Simulation summary

Calculations on a neutral Cu vacancy in CuAl3 (C2/m) (48-atom cell, Cu-rich) with vdW-DF-cx (remark: doubtful: it includes the strain energy of another functional's geometry) yield a defect formation enthalpy ΔHf of 0.91 eV.

Experiment gives GaN (P63mc) an electron affinity of 4.1 eV. With PBEsol+D3(BJ), we obtain for a zinc-blende GaN(1 1 0) slab (F-43m) (slab thickness = 7.9 Å) an electron affinity (EA) of 4.21 eV.

Calculations on Ta substituting for Mo (next to 6 Mo and 2 W) in WMo4 (C2/m) (12.5% Ta) with PW91 yield a DOS near EF (about ±0.4 eV) of 0.551 states/eV per atom.

Calculations on a Na4SnS4(0 0 1) slab (P-421c) (slab thickness = 13.9 Å) with LDA yield an ionization potential of 6.09 eV.

In experiments on SnO2 (P42/mnm), the volume is 11.91 Å³/atom (diffraction). Calculations on scrutinyite-type SnO2 with rigid-ion Morse (force field) yield a volume of 11.8 Å³/atom.

Calculations on Ti7CrCN3 (C2) with MACE-MPA-0 (machine-learned potential) yield a bulk elastic modulus of 162 GPa.

With PBE0@PBE, we obtain for the (110) surface of 3C-SiC (F-43m) (7.7 Å film, hydrogen-capped) an electron affinity (EA) of 2.42 eV.

With PBE, we obtain for Nb2CN (Imm2) an a-axis lattice constant of 3.006 Å, a lattice parameter b of 5.734 Å, a unit cell dimension c of 5.211 Å, a D_calc of 7.832 g cm⁻³, an average nearest-neighbour interatomic distance of 2.233 Å and a separation of the closest pair of atoms of 2.230 Å.

With r2SCAN+rVV10, we obtain for GeBi2Te4 (R-3m) an electron effective mass of 0.12 m_e.

With LAK, we obtain for PbHg2SeTe2 (Cm) an electron effective mass of 0.19 m_e.

With rVV10, we obtain for TiGa3 (Pm-3m) a DOS near EF (about ±0.4 eV) of 0.541 states/eV per atom.

With PBEsol, we obtain for a Ti2CN(10-10) slab (R-3m) (slab thickness = 5.2 Å) a DOS near EF (about ±0.2 eV) of 0.642 states/eV per atom.

With r2SCAN, we obtain for the (001) surface of tetragonal BaO2 (I4/mmm) (3.4 Å film) an ionization potential of 4.45 eV.

Calculations on a Ti dopant on a Sc site (site 2 of 2) in YScAlN3 (P1) (1 out of 4) with PBEsol (remark: doubtful: it relaxed to a cell whose proportions differ from the given one's by over 8%) yield a ΔE_sub of 0.51 eV.

As measured, Na3Sb (P63/mmc) has an electron affinity of 2.1 eV. Calculations on the (0001) surface of hexagonal Na3Sb (P63/mmc) (9.5 Å film) with PBEsol yield an electron affinity (EA) of 2.25 eV.

Calculations on RbAgO (I4/mmm) with PBE0 yield a computed largest energy gap near the Fermi level of 3.682 eV and a computed energy gap between occupied and unoccupied states of 3.682 eV.

Calculations on a (111)-oriented slab of Al (approximately 12 Å thick, with Ti on the outermost Al sites) with r2SCAN yield a net magnetization of 0.53 μB per atom.

With HSE06@PBE, we obtain for the (11-20) surface of Cd2SSe (R3m) (6.3 Å film) an ionization potential of 6.32 eV.

With HSE06@PBE, we obtain for alpha-MgH2 (P42/mnm) a computed direct gap Eg,dir of 5.750 eV.

Calculations on a Cu2ScN2I(1 0 0) slab (I-4m2) (slab thickness = 4.0 Å) with PBE yield a surface energy σ of 0.28 J/m2.

With PBEsol, we obtain for a CoNiAl(11-20) slab (P3m1) (slab thickness = 6.5 Å) a surface energy σ of 2.01 J/m2.

As measured, GeO2 (P3221) has a band gap of 6.6 eV (hexagonal, quartz type). With LDA, we obtain for alpha-quartz GeO2 (P3221) a computed direct gap Eg,dir of 3.163 eV.

With PET-OMat-S (machine-learned potential), we obtain for a neutral Cu-on-Ag antisite (site 2 of 2) in Ag2Cu3Se4 (P-43m) (relative to the pure elements, supercell of 36 atoms) a defect formation enthalpy ΔHf of -0.48 eV.

With r2SCAN, we obtain for an In dopant on an Al site in A15 Nb3Al (1 out of 8) an a-axis lattice constant of 5.196 Å, a mean distance between the dopant and its 12 nearest neighbours of 2.972 Å and an atomic volume change ΔΩ/Ω0 of 0.947 %.